Calculated properties

We ran PBEsol on CuSbS2 (Pnma, no. 62) and found that its lattice constant a is 6.010 Å, its lattice constant b is 3.765 Å, its lattice constant c is 14.14 Å, its density is 5.178 g/cm³, its mean distance to the nearest neighbour is 2.321 Å and its shortest distance between two atoms is 2.258 Å. Measurements on it find a = 6.021, b = 3.802, c = 14.501 Å (orthorhombic chalcostibite, powder XRD, on the paper's own axes) and a density of 4.95 g/cm³ (chalcostibite, natural mineral).
When substitutional aluminum on the silicon site (site 8 of 9) in ordered Ge0.25Si0.75 (P3m1, no. 156) (sublattice concentration 1/36) is calculated with PBE, the lattice constant a is 3.929 Å, the lattice constant c is 19.22 Å, the mean distance from the doped site to its 4 nearest neighbours is 2.443 Å and the change in volume per atom is 0.570 %.